formula, symmetry, case, theory, remark, result, measured
antimony selenoiodide, No. 186, -, rev-vdW-DF2, doubtful, directionally averaged lattice thermal conductivity κ_L at 300 K 1.926 W m-1 K-1; lattice thermal conductivity κ_L along c at 300 K 0.545 W m-1 K-1; direction-averaged lattice contribution to the thermal conductivity at 300 K with every element isotopically pure 1.932 W m-1 K-1, -
MgSnZn2Te4, No. 82, -, HSE, -, V/N 34.0 Å^3/atom, -
ScZrZn, No. 129, -, SevenNet-l3i5 (machine-learned potential), -, lowest zone-center optical phonon frequency (negative if imaginary) 71.14 cm⁻¹, -
niobium arsenide, No. 109, -, rev-vdW-DF2, without LO-TO splitting, maximum zone-center phonon frequency (no LO-TO splitting) 263 cm⁻¹, "highest zone-centre phonon = 268 cm⁻¹ (at room temperature, by Raman spectroscopy, on a single crystal)"
beta-PtO2, Pnnm, -, HSE, -, lowest zone-center optical phonon frequency (negative if imaginary) 184.8 cm⁻¹, -
NbRu5, No. 189, -, PET-OMAD-S (machine-learned potential), -, G_H 130.6 GPa; VRH Young's modulus 339.9 GPa; elastic constant C11 451.9 GPa; elastic constant C12 197.1 GPa; elastic constant C13 189.2 GPa; elastic constant C33 517.9 GPa, -
Hg2Cd3S4Se, No. 160, +1% (0001) biaxial strain, LDA, -, energy relative to the unstrained structure 1.503 meV per atom; mean in-plane stress (negative in compression) 0.951 GPa, -
HfTiGe2, No. 10, -, r²SCAN, -, unit-cell parameter a 3.095 Å; b-axis length 3.743 Å; lattice parameter c 6.169 Å; density 8.887 g/cm^3; average nearest-neighbor distance ⟨d_NN⟩ 2.649 Å; conventional unit-cell parameter β 103.7 deg, -
barium indate, No. 14, -, GGA-PBEsol, -, Debye temperature from elastic constants 180.0 K, -
ZrTi2AgN, No. 123, -1% [110] uniaxial strain, MGGAC, -, "near-Fermi-level density of states (DOS, window half-width ≈ 0.2 eV) 0.786 states/eV per atom", -
indium monotelluride, No. 225, "[001], [110] shear strain component = +4.5%", GGA-PBEsol, -, lowest zone-center optical phonon frequency (negative if imaginary) 87.94 cm⁻¹, -
Y5Te, No. 123, -, AM05, doubtful: it includes the strain energy of another functional's geometry, formation energy -0.38 eV/atom, -
Hg2Zn4TeSSe4, No. 5, "[100], [010] shear strain component = +2.4%", DD-r2SCANH, -, calculated min. direct gap 1.424 eV, -
Hf3Zr2S6Se4, No. 156, at 0.5 GPa, rVV10, -, V/N 23.7 Å^3/atom, -
Nb4AsP3, C2, +0.75% biaxial strain in the (001) plane, HSE12s, -, "near-Fermi-level density of states (DOS, window half-width ≈ 0.2 eV) 0.087 states/eV per atom; energy relative to the unstrained structure 2.595 meV per atom; mean in-plane stress (negative in compression) 3.392 GPa", -
Cd2SnHgS2Te2, No. 8, -, PET-OMat-S (machine-learned potential), -, Debye temperature from elastic constants 112.8 K, -
Ag2SbAlS4, I-4, -, r²SCAN, -, harmonic mean of the directional hole effective masses 0.731 m₀, -
Ga2STe2, No. 44, -, r²SCAN, -, V/N 29.2 Å^3/atom, -
LaAgMgGa4, No. 123, -, HSE, without LO-TO splitting, maximum zone-center phonon frequency (no LO-TO splitting) 227 cm⁻¹, -
In5GaP5As, No. 156, +1% (11-20) biaxial strain, GGA-PBEsol, -, lowest zone-center optical phonon frequency (negative if imaginary) 32.23 cm⁻¹, -
Hf2Ru6C, No. 225, -, MACE-MPA-0 (machine-learned potential), -, formation energy -0.41 eV/atom, -
Na3LuO3, Pm-3m, -, r²SCAN, -, V/N 13.8 Å^3/atom, -
HfCuGa, No. 187, -, PET-OMat-S (machine-learned potential), -, incompressibility 124 GPa, -
Ti3C2P, No. 194, -, revTPSS, -, V/N 11.7 Å^3/atom, -